Measurements on TaON (P21/c) find a volume of 10.76 Å³/atom (diffraction). HSE predicts that beta-TaON has a cell volume per atom of 10.6 Å³/atom. In experiments on GeP (C2/m), the volume is 20.75 Å³/atom (90 K, diffraction). r²SCAN+D4 predicts that monoclinic GeP (C2/m) has a cell volume per atom of 21.5 Å³/atom. r²SCAN predicts that Ti2V2C3 (C2/c) has a cell volume per atom of 10.8 Å³/atom. r²SCAN gives stannite-type CuZn2GaSe4 a cell volume per atom of 22.3 Å³/atom. r²SCAN+rVV10 gives Pd2RhTe2 (Ibam, no. 72) a cell volume per atom of 19.2 Å³/atom. r²SCAN-L gives Ca2Cu3Ga6 (P-62m, no. 189) a cell volume per atom of 18.4 Å³/atom. r²SCAN predicts that MgNiP (Pnma) has a cell volume per atom of 13.4 Å³/atom. r²SCAN+rVV10 predicts that ordered In1.5Ga0.5O3 (Ia-3, no. 206) has a cell volume per atom of 12.2 Å³/atom. r²SCAN gives SrCa2Zn2 (Cmmm, no. 65) a cell volume per atom of 31.8 Å³/atom. r²SCAN gives BaP8 (P-1, no. 2) a cell volume per atom of 22.5 Å³/atom. r²SCAN predicts that KAgZrTe3 (Cmcm, no. 63) has a cell volume per atom of 31.0 Å³/atom. r²SCAN gives Ta7Mo5 (P4/mmm, no. 123) a cell volume per atom of 16.9 Å³/atom. HSE06+D3 gives In2HfF6 (P-3m1, no. 164) a cell volume per atom of 21.1 Å³/atom. r²SCAN+U gives La2MgNiO6 (R-3, no. 148) a cell volume per atom of 11.4 Å³/atom. r²SCAN+U predicts that Mg30FeGeO32 (P4/mmm, no. 123) has a cell volume per atom of 9.5 Å³/atom. r²SCAN gives InAsTe3 (R3m, no. 160) a cell volume per atom of 33.9 Å³/atom.